{"compound": "NbSi3C2Ge2", "space_group": "P3m1", "method": "GGA-PBEsol", "cell volume per atom [Å³ per atom]": 14}
{"compound": "InGaNAs", "space_group": "R3m", "method": "MACE-MPA-0 (machine-learned potential)", "formation enthalpy [eV per atom]": -0.1}
{"compound": "bcc Mo", "system": "initial space group Fmmm, No. 69", "method": "spline MEAM (force field)", "cell volume per atom [Å³ per atom]": 16, "experimental value": "volume 15.58 Å³/atom (diffraction)"}
{"compound": "AgCrO2", "space_group": "C2/m", "method": "optB86b-vdW", "largest local spin magnetic moment μ_spin [μB]": 2.730}
{"compound": "Y3Ga8", "space_group": "Immm", "method": "PET-OMat-S (machine-learned potential)", "cell volume per atom [Å³ per atom]": 20}
{"compound": "PtSiCSn", "space_group": "P3m1", "system": "at 12 gigapascals", "method": "PET-OMat-S (machine-learned potential)", "cell volume per atom [Å³ per atom]": 15}
{"compound": "TaCSi", "space_group": "P3212", "method": "GGA-PBEsol", "formation enthalpy [eV per atom]": 0.3}
{"compound": "SbCoNi2O6", "space_group": "R3", "method": "PBE+U", "cell volume per atom [Å³ per atom]": 10}
{"compound": "ZrHfC2", "space_group": "R-3m", "method": "PET-OMAD-S (machine-learned potential)", "cell volume per atom [Å³ per atom]": 12}
{"compound": "MgInS2I", "space_group": "P2/m", "method": "PBE+D3(BJ)", "cell volume per atom [Å³ per atom]": 27}
{"compound": "SnSiO4", "space_group": "F222", "system": "ε_biax = -1% in the (001) plane", "method": "MACE-MPA-0 (machine-learned potential)", "strain energy per atom [meV/atom]": 0.760, "average in-plane normal stress (+ tensile, − compressive) [GPa]": -0.685}
{"compound": "Pd2GeSi", "space_group": "Pmn21", "system": "uniaxially strained by -0.75% along [001]", "method": "r²SCAN", "DOS near E_F (about ±0.2 eV) [states/eV per atom]": 0.228}
{"compound": "B2 LaMg", "space_group": "Pm-3m", "method": "GGA-PBEsol", "formation enthalpy [eV per atom]": -0.1, "experimental value": "formation enthalpy -4.3 kcal/mol (298 K)"}
{"compound": "cubic K2SiF6", "space_group": "Fm-3m", "system": "+1.6% uniaxial strain along [001]", "method": "r²SCAN+D3(BJ)", "electron effective mass [mₑ]": 0.57}
{"compound": "MgZn4O5", "space_group": "C2/m", "method": "rigid-ion Morse (force field)", "Voigt–Reuss–Hill shear modulus [GPa]": 110.9, "Young's modulus (Voigt–Reuss–Hill average) [GPa]": 277.4, "ν (Hill average)": 0.251, "polycrystalline P-wave velocity [km s⁻¹]": 7.086, "transverse wave speed c_T in a polycrystalline solid [km s⁻¹]": 4.086, "θ_D from elastic constants [K]": 645.8}
{"compound": "NiCo2S4", "space_group": "Fd-3m", "system": "+3% uniaxial strain along [001]", "method": "GGA-PBEsol", "DOS near E_F (about ±0.4 eV) [states/eV per atom]": 0.540, "strain energy per atom [meV/atom]": 6.846, "σ (uniaxial, tension positive) [GPa]": 5.297}
{"compound": "Sr3ZrTi2O9", "space_group": "P4/mmm", "system": "ε_biax = +3% in the (001) plane", "method": "rigid-ion Morse (force field)", "cell volume per atom [Å³ per atom]": 13}
{"compound": "B2 ScRu", "space_group": "Pm-3m", "system": "at 12 GPa", "method": "MACE-MPA-0 (machine-learned potential)", "cell volume per atom [Å³ per atom]": 15, "experimental value": "ScRu (Pm-3m) at ambient pressure: volume 16.43 Å³/atom (diffraction)"}
{"compound": "PbCdSeTe", "space_group": "R3m", "system": "+1.6% uniaxial strain along [0001]", "method": "LDA", "cell volume per atom [Å³ per atom]": 27}
{"compound": "Sc3GaN4", "space_group": "R-3m", "method": "GGA-PBE", "θ_D from elastic constants [K]": 713.4}
{"compound": "Zr2SiN4", "space_group": "Imma", "method": "MACE-MPA-0 (machine-learned potential)", "Voigt–Reuss–Hill shear modulus [GPa]": 70.92, "Young's modulus (Voigt–Reuss–Hill average) [GPa]": 188.3, "ν (Hill average)": 0.328, "polycrystalline P-wave velocity [km s⁻¹]": 7.247, "transverse wave speed c_T in a polycrystalline solid [km s⁻¹]": 3.668, "θ_D from elastic constants [K]": 534.8}
{"compound": "MnFeNi2", "space_group": "I-4m2", "system": "uniaxially strained by -1.5% along [100]", "method": "MEAM (force field)", "remark": "not the ground state", "strain energy per atom [meV/atom]": 0.840, "σ (uniaxial, tension positive) [GPa]": -1.523}
{"compound": "Pb2BiTaO6", "space_group": "Amm2", "system": "sheared by +1.12% between the [001] and [100] axes", "method": "r²SCAN", "computed smallest valence-to-conduction band gap at the same k-point [eV]": 2.285}
{"compound": "Mg2ZnO3", "space_group": "P-3m1", "system": "-1% biaxial strain in the (0001) plane", "method": "LDA", "lowest ω_opt(Γ) (< 0 if imaginary) [1/cm]": 147.3}